Computed values

NbS (No. 156) by SCAN+rVV10 → density of states within about 0.4 eV of the Fermi level 0.577 states/eV per atom
TiRh₄Zn₂Ge (No. 123), neutral Zn vacancy (VZn) (site 1 of 2), supercell of 32 atoms by r2SCAN meta-GGA → density of states within about 0.4 eV of the Fermi level 0.239 states/eV per atom
CaZn₂Sb₂ (No. 38), (110) facet, film 12.2 angstroms in thickness by optPBE-vdW (remark: doubtful: the cells may differ in a second way, such as a distortion that only some of them made, so their differences needn't come from the stated change) → calculated band gap 0.54 eV [experiment: bulk CaZn2Sb2 (P-3m1): band gap = 0.26 eV (polycrystal, thermal gap from the Seebeck maximum)]
Pb₄SnS₃Se₂ (No. 8) by r2SCAN meta-GGA → volume 27.6 Å³ per atom
Ga₅AlN₅P (No. 8) by PBEsol+D3(BJ) (remark: doubtful: it includes the strain energy of another functional's geometry) → energy of formation -0.63 eV per atom
Mg₂Pb₅Se₇ (No. 2), Na dopant on a Mg site (NaMg), 1 out of 4 by HSE06 hybrid DFT → calculated widest gap near the Fermi level 1.122 eV, calculated gap between filled and empty levels 0.000 eV
Zn₂TiO₄ (No. 227) by r2SCAN meta-GGA → lattice constant a 8.436 Å [experiment: a = 8.41 Å (spinel)]
TaPt (P4/nmm), (110) surface, 11.8 Å film by HSE12s → work function 4.81 eV
Fe₂Co₁₉Pd₉ (No. 189), intermediate defect pair by r2SCAN+rVV10 → density of states within about 0.4 eV of the Fermi level 0.824 states/eV per atom, spin polarisation near the Fermi level -67.65 %, net spin moment of the cell 44.05 μB, largest spin moment on one atom 3.215 μB, interaction energy of the pair (negative for attraction) -0.007 eV
Y₄SiSe₃ (No. 139) by MACE-MPA-0 (machine-learned potential) (remark: without LO-TO splitting) → top optical phonon 314 cm⁻¹
RbO₂F₂ (No. 12), (100) facet, film 6.7 angstroms in thickness by DFT (PBEsol) → surface energy 0.03 J/m²
Sc₅Al₃ (No. 123), (110) facet, film 4.4 angstroms in thickness by r2SCAN meta-GGA → work function 3.41 eV
Ta₃Mo (No. 51) by r2SCAN meta-GGA → volume 17.3 Å³ per atom
HfTaN₂ (No. 164), (101̄0) facet, film 7.7 angstroms in thickness by HSE12s → work function 4.16 eV
Na2ScSbTe4 (P2/m), neutral Te-on-Sb antisite, 32-atom cell, from the pure elements by SCAN+rVV10 (remark: doubtful: it includes the strain energy of another functional's geometry) → defect formation energy 1.20 eV
SbAs₃N₄O₄ (No. 1) by DFT (PBEsol) → static permittivity 8.1
MgHg2Se3 (Imm2), (100) surface, 8.6 Å film by r2SCAN meta-GGA → surface energy 0.28 J/m²
LiNbOsSn (No. 216), (110) facet, film 11.1 angstroms in thickness by r2SCAN+D3(BJ)-ATM+SOC (remark: doubtful: it includes the strain energy of another functional's geometry) → surface energy 2.31 J/m²
SnPt₃Se₈ (No. 10), neutral Se-on-Pt antisite (SePt) (site 3 of 3), supercell of 24 atoms by BEEF-vdW → calculated gap between filled and empty levels 0.017 eV
TiIrPt (No. 194) by r2SCAN+D3(BJ)-ATM+SOC (remark: doubtful: it includes the strain energy of another functional's geometry) → energy of formation -0.82 eV per atom
CaRh₂Ge₂ (No. 139), (100) facet, film 8.2 angstroms in thickness by HSE06 hybrid DFT → calculated band gap 0.00 eV
Sr₂CoCuP₂ (No. 187), (112̄0) facet, film 7.8 angstroms in thickness by r2SCAN meta-GGA → net moment 0.33 μB per atom
Sr₂PtPd₃Ga₄ (No. 115), neutral Ga vacancy (VGa) (site 3 of 3), pure-element reservoirs, 30-atom supercell by r2SCAN meta-GGA → defect formation energy 1.66 eV
Y₆AsN₂S₂ (No. 12), (110) facet, film 15.9 angstroms in thickness by DFT-LDA → work function 2.98 eV
SrRh2Zn2 (I4/mmm) by DFT (PBEsol) (remark: without LO-TO splitting) → top optical phonon 224 cm⁻¹
CaPtGe (No. 44), (100) facet, film 6.5 angstroms in thickness by DFT (PBEsol) → calculated band gap 0.00 eV
La4SnSb2 (I-42d), neutral Sb vacancy, 28-atom cell by optB88-vdW → density of states within about 0.4 eV of the Fermi level 0.971 states/eV per atom
A15 V3Ge (Pm-3n), Re substituting for V, 1 in 24 by r2SCAN meta-GGA → lattice constant a 4.738 Å, mean distance from the doped site to its 14 nearest neighbours 2.757 Å, change in volume per atom 0.150 %
WIrCo2 (Ama2), Mn substituting for Co (next to 6 Co, 2 Ir and 4 W), 1 in 16 by DFT (PBEsol) (remark: doubtful) → net spin moment of the cell 3.683 μB
rock-salt GaTe (No. 225), Sn dopant on a Ga site (SnGa), 1 out of 27 by DFT (PBEsol) (remark: doubtful) → density of states within about 0.4 eV of the Fermi level 0.470 states/eV per atom
TiNi6Zn (P4/mmm), Fe substituting for Ni (site 2 of 2), 1 in 24 by r2SCAN meta-GGA → lattice constant a 5.039 Å, lattice constant c 3.548 Å, mean distance from the doped site to its 12 nearest neighbours 2.528 Å, change in volume per atom 0.589 %
MgNi₂In (No. 194), (101̄0) facet, film 3.7 angstroms in thickness by HSEsol → density of states within about 0.2 eV of the Fermi level 0.547 states/eV per atom